{"formula": "orthorhombic BaHo2ZnO5", "sg": "#62", "xc": "revPBE", "remark": "of the electrons alone, at long wavelengths", "optical index n": 2.12, "birefringence Δn": 0.0226}
{"formula": "Li3BO3", "sg": "P21/c", "xc": "B3LYP", "remark": "of the electrons alone, at long wavelengths", "optical index n": 1.57, "birefringence Δn": 0.0748}
{"formula": "TbFeO3", "sg": "Pnma", "case": "on the r2SCAN+rVV10 structure", "xc": "HSE06", "remark": "on the structure from r²SCAN+rVV10, of the electrons alone, at long wavelengths", "optical index n": 2.24, "birefringence Δn": 0.0473}
{"formula": "wurtzite GaN", "case": "at the r2SCAN geometry", "xc": "r2SCAN with independent particles and G0W0's gap, at 589 nm", "optical index n": 2.25, "birefringence Δn": 0.0283, "measured": "refractive index 2.3 (wurtzite, 300 K)"}
{"formula": "cubic GeTe", "sg": "#225", "xc": "revPBE", "remark": "of the electrons alone, at long wavelengths", "optical index n": 8.43, "birefringence Δn": 0.000, "measured": "GeTe (distorted rock-salt, R3m): refractive index 6 (electronic part, low-frequency (long-wavelength) limit)"}
{"formula": "rock-salt SrS", "sg": "Fm-3m", "xc": "PBE", "remark": "of the electrons alone, at long wavelengths", "optical index n": 2.15, "birefringence Δn": 0.000, "measured": "refractive index 2.107 (B1, at 589 nm)"}
{"formula": "monoclinic ordered Ba0.6Sr0.4TiO3", "sg": "#12", "case": "geometry optimized at the r²SCAN-D4 level", "xc": "r2SCAN", "remark": "of the electrons alone, at long wavelengths", "optical index n": 2.42, "birefringence Δn": 0.00263, "measured": "Ba0.6Sr0.4TiO3 (alloy, Pm-3m): refractive index 2.2 (film, at 790 nm)"}
{"formula": "beta-LiGaO2", "xc": "PBE+D3", "remark": "of the electrons alone, at long wavelengths", "optical index n": 1.83, "birefringence Δn": 0.0369, "measured": "refractive index 1.7653 (single crystal, at 580 nm, greatest principal value)"}
{"formula": "zinc-blende AlAs", "sg": "F-43m", "xc": "LDA", "remark": "of the electrons alone, at long wavelengths", "optical index n": 3.07, "birefringence Δn": 0.000, "measured": "refractive index 3.1 (at 676.6 nm)"}
{"formula": "cubic KTaO3", "sg": "#221", "xc": "RPBE", "remark": "of the electrons alone, at long wavelengths", "optical index n": 2.33, "birefringence Δn": 0.000, "measured": "refractive index 2.152 (single crystal, refractive index at 1539 nm)"}
{"formula": "orthorhombic Na2W2O7", "sg": "#64", "xc": "BLYP", "remark": "of the electrons alone, at long wavelengths", "optical index n": 1.77, "birefringence Δn": 0.229}
{"formula": "cubic NaBrO3", "sg": "#198", "xc": "PBEsol", "remark": "of the electrons alone, at long wavelengths", "optical index n": 1.69, "birefringence Δn": 0.000, "measured": "refractive index 1.617 (single crystal, at 589 nm, 298 K)"}